Computed values

crystal	symmetry	system	measured	theory	remark	result
Mn2SeTe	P-6m2	-	-	DFT-LDA	without LO-TO splitting	highest zone-center phonon 196 cm⁻¹
Nb2WMo3	Cmm2	-1% biaxial strain in the (001) plane	-	DFT (PBE)	-	lattice constant a 3.174 Å; lattice constant b 4.500 Å; lattice constant c 13.74 Å; density 11.13 g/cm³; mean distance to the nearest neighbour 2.741 Å; shortest distance from W to its first shell of neighbours 2.735 Å
SrMgSe2	P4/mmm	-	-	MACE-MPA-0 (machine-learned potential)	-	volume 27 Å³ per atom
SnSi6C7	R3m	-	-	PET-OMat-S (machine-learned potential)	-	volume 11 Å³ per atom
HfZrN2	C2	-	-	SCAN	-	density of states within about 0.4 eV of the Fermi level 0.295 states/eV per atom
Li2AgF3	P-3m1	-	-	RPBE+D3	-	computed smallest direct gap 2.404 eV
BaSnS2	P21/c	+2% uniaxial strain along [010], other dimensions held	unstrained BaSnS2 (monoclinic, P21/c): band gap 2.4 eV	HSE06@PBE	-	computed smallest direct gap 2.304 eV
2H-molybdenum disulphide	P63/mmc	-	-	DFT-LDA	-	computed smallest direct gap 1.679 eV
Y4As2O3	P-6m2	-	-	MACE-MPA-0+D3(BJ) (machine-learned potential)	-	lowest optical phonon at the zone centre (negative if imaginary) -94.15 cm⁻¹
HgSiAsBi	R3m	-	-	DFT (PBE)	-	volume 30 Å³ per atom
BaTaPO2	P4/mmm	-	-	DFT (PBEsol)	without LO-TO splitting	highest zone-center phonon 424 cm⁻¹
CaCd2As2	P-3m1	-1% biaxial strain in the (0001) plane	-	PBEsol+D3	-	electron effective mass 0.05 electron masses
BaGa2ZrO6	P4/mmm	-	-	DFT (r2SCAN)	-	volume 11 Å³ per atom
yttrium orthoaluminate	Cm	-	YAlO3 (P63/mmc): volume 12.34 Å³/atom (diffraction)	DFT (PBE)	-	volume 13 Å³ per atom
RhIrO4	Cmmm	+2% biaxial strain in the (100) plane	-	DFT (PBE)	-	longest distance from Ir to its first shell of neighbours 2.030 Å; strain normal to the (100) plane -0.912 %
NaYCr2O6	Pmn21	-	-	DFT (r2SCAN)	-	magnetic moment 0.4 μB per atom